First-principles data

Task: estimate the PBEsol result for B2 RuSc [Pm-3m].
Answer: cell volume per atom 15.9 Å³ per atom
Experiment gives it a volume of 16.43 Å³/atom (diffraction).

Task: estimate the GFN1-xTB (tight binding) result for willemite-II silicon nitride [I-43d] (-4.5% biaxial strain in the (110) plane, other dimensions held).
Answer: ΔE vs. the undeformed cell 73.61 meV/atom and average in-plane stress (tensile positive) -27.52 GPa

Task: estimate the PBE result for Mo3ReS5Se3 [P3m1].
Answer: DOS near E_F (about ±0.4 eV) 0.245 states/eV per atom, spin polarization around the Fermi energy 16.19 % and largest local spin magnetic moment μ_spin 0.339 μB

Q: What does rev-vdW-DF2 give for hexagonal boron nitride (+3% uniaxial strain along [11-20], other dimensions held)?
A: The mean nearest-neighbour (NN) spacing is 1.457 Å, the shortest N–neighbor distance in the first coordination shell is 1.457 Å and the longest N–X distance (X = first-shell neighbor) is 1.478 Å.

Q: What does PET-MAD-S 1.6 (machine-learned potential) give for VTi3Si8 [Amm2]?
A: The lowest optical phonon frequency at Γ (imaginary shown as negative) is 175.9 cm-1.

Task: estimate the MS2 result for TaNb2C3 [Cm].
Answer: DOS near E_F (about ±0.4 eV) 0.420 states/eV per atom

Task: estimate the PBE result for CHfSiO6 [P1] (+3% biaxial strain in the (100) plane) (remark: doubtful).
Answer: CBM effective mass 2.18 m_e

Task: estimate the LDA result for spinel mercury chromium sulfide (-1% uniaxial strain along [001]).
Answer: net spin moment 0.85 Bohr magnetons per atom
Experiment gives unstrained HgCr2S4 (spinel, Fd-3m) a saturation moment per atom of 0.78 μB (in a saturating field, metamagnetic, spiral order in zero field).

Q: What does PBEsol give for C15 Au2Pb (-1.6% biaxial strain in the (001) plane) (remark: doubtful: the k-mesh, or the interpolation on it, may be too coarse)?
A: The ΔE vs. the undeformed cell is 4.644 meV/atom and the average in-plane stress (tensile positive) is -2.248 GPa.

Task: estimate the PBE result for SrHgO2 [Pnma].
Answer: CBM effective mass 0.32 m_e

Q: What does PBE give for Ga7AlAs8 [Cm] (+2% biaxial strain in the (100) plane, other dimensions held) (remark: doubtful)?
A: The ΔE vs. the undeformed cell is 8.816 meV/atom.

Q: What does PBEsol give for hcp cadmium?
A: The DOS near E_F (about ±0.2 eV) is 0.222 states/eV per atom and the Fermi velocity averaged over the Fermi surface is 13.65 10⁵ m/s.

Task: estimate the AM05 result for Au3Se2 [P-42_1m].
Answer: DOS near E_F (about ±0.2 eV) 0.715 states/eV per atom

Task: estimate the PBEsol result for ZnTe (zinc telluride) [P6_222].
Answer: theoretical band gap 0.45 eV
When ZnTe (phase not stated) is measured, the band gap is 2.26 eV (300 K, direct; zincblende and wurtzite not distinguished).

Task: estimate the PET-OMat-S (machine-learned potential) result for W2RhCo5 [Amm2].
Answer: incompressibility 256 GPa

Q: What does PET-MAD-S 1.6 (machine-learned potential) give for InGaAlAs3 [P3m1]?
A: The ΔH_f is -0.44 eV per atom.

Task: estimate the PBE result for NaSnP [P6_3mc] (+2% biaxial strain in the (10-10) plane) (remark: without LO-TO splitting).
Answer: top zone-centre optical mode 303 cm-1

Task: estimate the PBEsol result for SnSi4C5 [R3m] (-1.5% uniaxial strain along [11-20]).
Answer: theoretical band gap 0.77 eV

Q: What does PBEsol give for Ge4Si3C3 [R3m]?
A: The unit cell dimension a is 3.524 Å, the c lattice constant is 44.11 Å, the density is 4.315 g/cm³, the mean nearest-neighbour (NN) spacing is 2.068 Å, the shortest Ge–neighbor distance in the first coordination shell is 1.946 Å and the longest Ge–X distance (X = first-shell neighbor) is 2.383 Å.

Q: What does PBE+D3(BJ) give for HfSnS2Se2 [Pm] (at 4 GPa)?
A: The longest Se–X distance (X = first-shell neighbor) is 2.687 Å and the dilatation ΔV/V is -8.756 %.

Task: estimate the Stillinger-Weber (force field) result for HgZnTe2 [P6_3mc].
Answer: cell volume per atom 30.9 Å³ per atom

Task: estimate the PET-MAD-S 1.6+D3(BJ) (machine-learned potential) result for Hf2ZrSiSe8 [Amm2] (at 0.5 GPa).
Answer: cell volume per atom 24.9 Å³ per atom

Task: estimate the PBEsol result for ScIn3O6 [R3] (-2% uniaxial strain along [11-20]) (remark: doubtful).
Answer: hole eff. mass (directional harmonic avg.) 1.814 m_e

Task: estimate the LDA result for an ultrathin sheet of CuPbO2 (remark: doubtful).
Answer: work function φ 5.62 eV

Q: What does PBE give for Cs2PbSnBr6 [P4/mmm] (+3.6% uniaxial strain along [100])?
A: The theoretical minimum direct band gap is 1.016 eV.

Task: estimate the LDA result for rutile SnO2 [P42/mnm] (+0.75% biaxial strain in the (110) plane).
Answer: lowest optical phonon frequency at Γ (imaginary shown as negative) 51.07 cm-1

Task: estimate the PBEsol result for InCuO [P4_322] (at 1.5 GPa).
Answer: theoretical band gap 0.00 eV

Q: What does PET-OMat-S (machine-learned potential) give for Ir3Ni5Ge2Si6 [Pm] (+2% biaxial strain in the (001) plane, other dimensions held)?
A: The ΔE vs. the undeformed cell is 12.71 meV/atom and the average in-plane stress (tensile positive) is 7.143 GPa.

Q: What does PBE give for HfSi2N4 [Cc] (-3.6% uniaxial strain along [100], other dimensions held)?
A: The hole eff. mass (directional harmonic avg.) is 1.877 m_e, the ΔE vs. the undeformed cell is 14.87 meV/atom and the tension-positive uniaxial stress is -12.41 GPa.

Q: What does PBE give for wurtzite gallium arsenide?
A: The polycrystalline shear wave velocity is 2.786 km s⁻¹ and the elastic-constant Debye temperature T_D is 318.8 K.
Experimentally, GaAs (F-43m) has a transverse speed of sound of 3.35 km/s (300 K). Experimentally, GaAs (zincblende, F-43m) has a Debye temperature of 345 K (0 K, from elastic constants).

Task: estimate the PBEsol result for antiperovskite Ca3SnO (-0.75% biaxial strain in the (001) plane).
Answer: cell volume per atom 21.6 Å³ per atom
In experiments on unstrained Ca3SnO (Pm-3m), the volume is 22.59 Å³/atom (diffraction).

Task: estimate the rigid-ion Morse (force field) result for B1 magnesium oxide (+0.8% biaxial strain in the (111) plane).
Answer: cell volume per atom 9.6 Å³ per atom
In experiments on unstrained MgO (Fm-3m), the volume is 9.34 Å³/atom (diffraction).